We ran PW91 on Au$_{5}$Pt$_{6}$Zn in P-6m2 (remark: doubtful: it includes the strain energy of another functional's geometry) and found that its energy of formation is -0.04 eV/atom.
We ran DFT-PBEsol on CdMg$_{2}$Te$_{5}$Zn$_{2}$ in Imm2 and found that its energy of formation is -0.55 eV/atom.
We ran DFT-r2SCAN on HfO$_{9}$Sn$_{2}$Sr$_{3}$ in Cmmm and found that its energy of formation is -2.90 eV/atom.
We ran PET-MAD-S 1.6+D3(BJ) (machine-learned potential) on SbGaSe2Te in R3m and found that its energy of formation is -0.31 eV/atom.
We ran DFT-PBEsol on cubic BaCaYTaO₆ in F4̄3m (remark: doubtful: it includes the strain energy of another functional's geometry) and found that its energy of formation is -3.13 eV/atom.
When Cu3Au-type Pt$_{3}$Sn is calculated with SevenNet-l3i5 (machine-learned potential), the energy of formation is -0.40 eV/atom. As measured, it has a formation enthalpy of -200 kJ/mol (give or take 0.022, at 298 K, by direct calorimetry).
When diphosphorus trioxide (P$_{2}$O$_{3}$) in Fd-3m is calculated with r2SCAN+D3(BJ) (remark: doubtful), the energy of formation is -1.65 eV/atom. As measured, P2O3 (P21/m) has a formation enthalpy of -1.7 eV/atom (bomb combustion calorimetry).
We ran DFT-PBEsol on KLaO$_{6}$Sn$_{2}$ in P4/mmm and found that its energy of formation is -2.24 eV/atom.